{"compound": "CuSc2O", "space_group": "R3m, no. 160", "system": "+3% (0001) biaxial strain", "method": "r²SCAN+rVV10", "volume [Å³ per atom]": 14.9}
{"compound": "TaN", "space_group": "P-62m", "method": "SevenNet-l3i5 (machine-learned potential)", "volume [Å³ per atom]": 11.6, "experiment": "volume 11.34 Å³/atom (diffraction)"}
{"compound": "MnBi2O6", "space_group": "P-31m, no. 162", "method": "HISS", "remark": "not the ground state; doubtful", "volume [Å³ per atom]": 13.1}
{"compound": "CdB2TiO6", "space_group": "R-3", "method": "PBEsol", "volume [Å³ per atom]": 10.1}
{"compound": "LaTiSiGe2", "space_group": "I-4m2, no. 119", "method": "LDA", "volume [Å³ per atom]": 19.0}
{"compound": "CdCuTeF", "space_group": "P4/nmm, no. 129", "method": "PBEsol", "volume [Å³ per atom]": 17.7}
{"compound": "Si4GeC3", "space_group": "P-43m, no. 215", "system": "+0.8% (001) biaxial strain", "method": "PET-MAD-S 1.6 (machine-learned potential)", "volume [Å³ per atom]": 12.7}
{"compound": "NiAu2Ag", "space_group": "Cm, no. 8", "method": "EAM (force field)", "volume [Å³ per atom]": 15.6}
{"compound": "TaNb2Mo5", "space_group": "I4/mmm", "method": "r²SCAN+SOC", "volume [Å³ per atom]": 16.4}
{"compound": "TaVSi2As2", "space_group": "P4mm, no. 99", "method": "HISS", "volume [Å³ per atom]": 14.8}
{"compound": "K2MgC2O6", "space_group": "R-3m", "method": "PBEsol", "volume [Å³ per atom]": 12.0}
{"compound": "AgGeSb", "space_group": "F-43m, no. 216", "method": "PET-OMAD-S (machine-learned potential)", "volume [Å³ per atom]": 22.9}
{"compound": "HfCdNAs", "space_group": "R-3m, no. 166", "method": "PBEsol", "volume [Å³ per atom]": 17.7}
{"compound": "LaCoSi3", "space_group": "Fmm2, no. 42", "method": "r2SCAN", "volume [Å³ per atom]": 16.7}
{"compound": "BeAg2TiO4", "space_group": "I-42m, no. 121", "method": "PBEsol+U", "volume [Å³ per atom]": 11.9}
{"compound": "ordered AgGaS0.5Se1.5", "space_group": "C2, no. 5", "method": "PBEsol", "volume [Å³ per atom]": 23.3}
{"compound": "BiGaTeO6", "space_group": "P312, no. 149", "method": "r2SCAN", "volume [Å³ per atom]": 12.8}
{"compound": "Au6In", "space_group": "P4/mmm, no. 123", "method": "r²SCAN+rVV10", "volume [Å³ per atom]": 19.0}
{"compound": "Ag3Bi", "space_group": "Pmmn, no. 59", "method": "HSE06", "volume [Å³ per atom]": 20.8}
{"compound": "B19 NbPt", "system": "ε_[001] = -1.6%, uniaxial", "method": "r2SCAN", "volume [Å³ per atom]": 16.1}
{"compound": "chalcopyrite CuInSe2", "space_group": "I-42d, no. 122", "system": "pressurized to 4 GPa", "method": "PBEsol", "volume [Å³ per atom]": 22.8, "experiment": "CuInSe2 (I-42d) at ambient pressure: volume 24.29 Å³/atom (diffraction)"}
{"compound": "CdZn2O3", "space_group": "Cmc2_1, no. 36", "method": "r²SCAN+rVV10", "volume [Å³ per atom]": 13.0}
{"compound": "KAuO2", "space_group": "Cmcm, no. 63", "system": "+0.75% (001) biaxial strain", "method": "optPBE-vdW", "volume [Å³ per atom]": 19.7, "experiment": "unstrained KAuO2 (Pmmm): volume 15.75 Å³/atom (diffraction)"}
{"compound": "Hg4OTe3", "space_group": "P3m1, no. 156", "method": "vdW-DF2", "volume [Å³ per atom]": 35.5}
{"compound": "Cd3MgSSe3", "space_group": "Pm", "method": "PBEsol", "volume [Å³ per atom]": 26.7}
{"compound": "Zr2PdSi2", "space_group": "Immm, no. 71", "method": "PET-OMat-S (machine-learned potential)", "volume [Å³ per atom]": 17.2}
{"compound": "Zn2Mg2SeTe3", "space_group": "R3m", "system": "-2% uniaxial strain along [11-20]", "method": "AM05", "volume [Å³ per atom]": 29.0}
{"compound": "In5P2N2Sb", "space_group": "Cm", "method": "r2SCAN", "volume [Å³ per atom]": 22.5}
{"compound": "W2ZnSi3", "space_group": "P4mm", "method": "LDA", "volume [Å³ per atom]": 13.6}
{"compound": "BeCu2Cl4", "space_group": "I-42m", "system": "at 16 GPa", "method": "PBEsol", "volume [Å³ per atom]": 15.0}
{"compound": "BaCdH2O2At2", "space_group": "Cm, no. 8", "method": "PBEsol", "volume [Å³ per atom]": 24.4}
{"compound": "NaIn2I3", "space_group": "Immm", "method": "r²SCAN+rVV10", "volume [Å³ per atom]": 38.4}